1. face-centered cubic iridium, under uniaxial strain of +1.6% in the [110] direction: PBEsol electronic DOS in a window of about ±0.2 eV centered on the Fermi energy 0.914 states/eV per atom, average Fermi velocity 7.871 10⁵ m/s, directionally averaged bare plasma frequency 10.65 eV, orientation-averaged ρλ product 3.694 10⁻¹⁶ Ω m², total energy per atom referenced to zero strain 6.656 meV per atom, uniaxial tensile stress (negative in compression) 9.274 GPa [expt.: Ir (Fm-3m): product of resistivity and mean free path 3.8 10⁻¹⁶ Ω m² (film, 295 K, by Fuchs' model, Fuchs-Sondheimer fit of resistivity against thickness)]
2. Mo2GaC MAX phase [P63/mmc, no. 194]: rev-vdW-DF2 electronic DOS in a window of about ±0.2 eV centered on the Fermi energy 0.576 states/eV per atom